DFT-PBE run on TaW6 intermetallic in I4/mmm, +1.5% biaxial strain in the (001) plane finished: out-of-plane strain ε⊥ for the (001) orientation = -1.105 %
PBE+D3(BJ) run on HfSTe in P63mc finished: ρ_calc = 7.418 g cm⁻³, average nearest-neighbor distance ⟨dNN⟩ = 2.662 angstrom, lattice constant a = 3.670 angstrom, lattice parameter c = 12.98 angstrom, Hf-site bond length averaged over the 6 nearest neighbours = 2.725 angstrom
DFT-PBEsol run on AlB2-type HfB2, +0.8% biaxial strain in the (0001) plane finished: out-of-plane strain ε⊥ for the (0001) orientation = -0.449 %
DFT-PBEsol run on alpha2-GaTi3, +0.75% biaxial strain in the (0001) plane finished: out-of-plane strain ε⊥ for the (0001) orientation = -0.433 %
r²SCAN+D3(BJ) run on SiSe2 in Ibam finished: directional harmonic mean hole mass ⟨1/mh*⟩⁻¹ = 1.303 m_0
DFT-HSE06 run on WMoS2Se2 in P3m1, -3% biaxial strain in the (0001) plane finished: calculated direct band gap = 2.345 eV [experiment: WMoS2Se2 (alloy, P63/mmc): optical gap = 1.74 eV (nanostructure, UV-Vis absorbance)]
DFT-r2SCAN run on cubic K2SiF6 finished: lowest optical-branch frequency at the BZ center (negative for an imaginary mode) = 69.01 1/cm, ⟨ε∞⟩ = 1.863, zero-frequency electronic refractive index (directional average) = 1.365, birefringence n∥ − n⊥ relative to the optic axis = 0.000 [experiment: refractive index = 1.3391 (I1_1 type, at 589 nm)]
SCAN run on titanium ruthenium iridium oxide (TiRu2IrO8) in Pmmm (remark: doubtful) finished: electronic density of states near the Fermi level (within about 0.4 eV) = 0.371 states/eV per atom, spin polarization ratio near the Fermi energy = -15.83 %, maximum local spin moment = 1.279 μB